First-principles data

When ZrSc₂Ti₃Sn₃ intermetallic (space group Amm2) is calculated with HSE06, the computed band gap is 0.00 eV.

When Kr (space group Im3̄m) (at p = 4 GPa) is calculated with HSE06+D3, the computed band gap is 8.99 eV. Experimentally, Kr (solid, Fm-3m) at ambient pressure has a band gap of 11.7 eV (from Wannier series limit, n=2 and 3 lines, optical exciton series).

We ran optB88-vdW on Co₄Pd₄Si₃Ge (space group I4mm) and found that its computed band gap is 0.00 eV.

When titanium zirconium oxide (Ti₃ZrO) (space group Pm3̄m) is calculated with vdW-DF2, the computed band gap is 0.00 eV.

We ran r2SCAN on BaNa2GeSSe3 (space group P1) and found that its computed band gap is 2.11 eV.

We ran PBEsol on TiWCoCu intermetallic (space group Pm) and found that its computed band gap is 0.00 eV.

We ran MN12-SX on indium gallium aluminum antimonide (In₂Ga₂AlSb₅) (space group C222₁) and found that its computed band gap is 0.47 eV.

When magnesium zinc sulfide (Mg₄ZnS₅) (space group R3m) (fixed Mg₄ZnSe₅ cell) is calculated with sX-LDA, the computed band gap is 2.77 eV.

We ran LC-ωPBE on MnGa2S2Se2 (space group P1) and found that its computed band gap is 7.80 eV.

When C₁₀H₁₁NTe (space group P1̄) (at p = 4 GPa) is calculated with r2SCAN+D4+SOC, the computed band gap is 2.66 eV.

We ran PBEsol+SOC on VFe2 (space group Fd-3m) (remark: doubtful) and found that its computed band gap is 0.00 eV.

When calcium tungsten titanium oxide (Ca₂WTiO₆) (space group C2/m) is calculated with HSE06, the computed band gap is 0.00 eV.

We ran HISS on MoKRbCl₄Br₂ (space group C2) (uniaxial strain ∥ [001]: -2.4%) and found that its computed band gap is 2.10 eV.

When La2Au6Si (space group P-3m1) is calculated with HSE06, the computed band gap is 0.00 eV.

We ran PBEsol on nickel selenide (NiSe₂) (space group Pa3̄) and found that its computed band gap is 0.00 eV.

When TiSiO₄ (space group I4₁/a) is calculated with GW (G₀W₀@r2SCAN), the computed band gap is 4.17 eV.

When C₄H₄AlI₃N₂ (space group P1̄) is calculated with r2SCAN+rVV10, the computed band gap is 2.36 eV.

We ran PBEsol on BiAsTe (space group Pnma) (fixed BiAsSe cell) and found that its computed band gap is 0.00 eV.

When MgHg2S3 (space group Cc) is calculated with r2SCAN0, the computed band gap is 2.44 eV.

When Co2Pt2Ni3Al7 (space group P4/mmm) (+2% biaxial strain in the (001) plane, other dimensions held) is calculated with PBEsol, the computed band gap is 0.00 eV.

When MoAl₂ intermetallic (space group I4/mmm) is calculated with HSE06, the computed band gap is 0.00 eV. Measurements on MoAl2 (phase not stated) find a band gap of 0 eV (metallic, no gap).

When Sc2O (space group P-3m1) is calculated with HSE06, the computed band gap is 0.00 eV.

We ran r2SCAN on La₂Ni₄ZnGa₃ intermetallic (space group P4̄m2) (uniaxial strain ∥ [110]: -1.2%) and found that its computed band gap is 0.00 eV.

We ran RS-DDH on silver cadmium gallium telluride (AgCd₂GaTe₄) (space group I4̄2m) and found that its computed band gap is 1.09 eV.

When IrFeLaAsP (space group C222) is calculated with r2SCAN, the computed band gap is 0.00 eV.

When RuCoCuAl intermetallic (space group P4mm) (under +6.75% shear between [001] and [110]) is calculated with HSE12s, the computed band gap is 0.00 eV.

We ran HSE06 on hexagonal diamond Si (space group P63/mmc) (+2.25% shear strain between [0001] and [1-100]) and found that its computed band gap is 0.93 eV. As measured, unstrained Si (4-layer polytype, P63/mmc) has a band gap of 1.2 eV (optical transmission).

We ran HSE06 on tin platinum sulfide (SnPtS₄) (space group I4₁md) (fixed TiPtS₄ cell) and found that its computed band gap is 0.00 eV.

When potassium mercury bromide (KHgBr₃) (space group Pm3̄m) is calculated with SCAN, the computed band gap is 0.00 eV.

When Co4PtAl3 (space group P4mm) is calculated with MS1, the computed band gap is 0.00 eV.

When indium gallium aluminum oxide (In₂GaAlO₆) (space group Cm) is calculated with PBE0@PBE, the computed band gap is 4.08 eV.

When Co₈Pt intermetallic (space group I4/mmm) is calculated with HSE12s (remark: doubtful: it relaxed to a cell whose proportions differ from the given one's by over 8%), the computed band gap is 0.00 eV.